First-principles data

Within vdW-DF-C09, RuCoNi [C2/m] is found to have a net magnetization of 0.6 μB/atom. Within WC, Cd2Mn2SeTe3 [P3m1] is found to have a net magnetization of 1.2 μB/atom. Within PW91, Heusler MnCo2Ga [Fm-3m] is found to have a net magnetization of 1.0 μB/atom. Measurements on MnCo2Ga (Fm-3m) find a saturation moment per atom of 1.035 μB (5 K, magnetometry). Within PBE+U, Gd2RhCuZn2 [Pnma] is found to have a net magnetization of 2.5 μB/atom. Within PBE+U, K3CoNiO4 [Cmcm] is found to have a net magnetization of 0.2 μB/atom. Within GGA-PBEsol, HfCr [P-6m2] is found to have a net magnetization of 1.0 μB/atom. Within GGA-PBE, Ba2FeSnO6 [P4/mmm] (-1.5% [001] uniaxial strain) is found to have a net magnetization of 0.4 μB/atom. Within HSE, a two-dimensional (2D) nanosheet of VTe2 (vanadium(IV) telluride) (lattice parameters set to MoTe2 values) is found to have a net magnetization of 0.3 μB/atom. Fe3CoPd4Ni4 [Pmm2] (+1.6% biaxial strain in the (001) plane) was studied in GGA-PBEsol, where its net magnetization equals 1.2 μB/atom. Nd2O2Se (neodymium oxyselenide) [P-3m1] (under biaxial strain of +2% in the (0001) plane) was studied in r²SCAN, where its net magnetization equals 1.2 μB/atom. Within WC, Co (cobalt metal) [Im-3m] is found to have a net magnetization of 1.7 μB/atom. In the lab, Co (Im-3m) shows a saturation moment per atom of 1.41 μB (bcc). Within GGA-PBEsol, α-quartz-type FePO4 [P3121] (remark: not the ground state) is found to have a net magnetization of 0.8 μB/atom. Within PBE+U, Na3NiF6 (sodium hexafluoronickelate(III)) [P2_1/c] is found to have a net magnetization of 0.3 μB/atom. Within PBE+U, Hf9MnO20 [C2/m] is found to have a net magnetization of 0.1 μB/atom. KCo2Hg9 [P6/mmm] (-1% [1-100] uniaxial strain) was studied in GGA-PBE, where its net magnetization equals 0.2 μB/atom. KNaCo4Se4 [C2/m] (+1.5% biaxial strain in the (001) plane) was studied in r²SCAN, where its net magnetization equals 0.9 μB/atom. zinc blende nickelous oxide was studied in GGA-PBE, where its net magnetization equals 0.9 μB/atom. Within PBE+U, K2Sb2Co2O7 [C2/m] is found to have a net magnetization of 0.0 μB/atom. Within GGA-PBEsol, Fe2CoNi [P4/mmm] is found to have a net magnetization of 1.8 μB/atom. Within GGA-PBEsol, paraelectric hexagonal yttrium manganate [P6_3/mmc] (ferromagnetic) is found to have a net magnetization of 0.8 μB/atom. As measured, YMnO3 (hexagonal, P63cm) has a saturation moment per atom of 0.04 μB (in a saturating field, average per Mn over oxygen-deficient strained film on Al2O3 with coexisting ferromagnetic and antiferromagnetic regions, SQUID magnetometry). BaEuNi4P4 [C2/m] (under biaxial strain of +2.4% in the (100) plane) was studied in GGA-PBEsol, where its net magnetization equals 0.7 μB/atom. MnPtPdNi5 [Pmmm] was studied in r²SCAN, where its net magnetization equals 1.0 μB/atom. Pr2MgSnO6 [P4/mmm] (2.5 GPa) was studied in GGA-PBEsol, where its net magnetization equals 0.4 μB/atom. WCo [R-3m] was studied in GGA-PBEsol, where its net magnetization equals 0.2 μB/atom.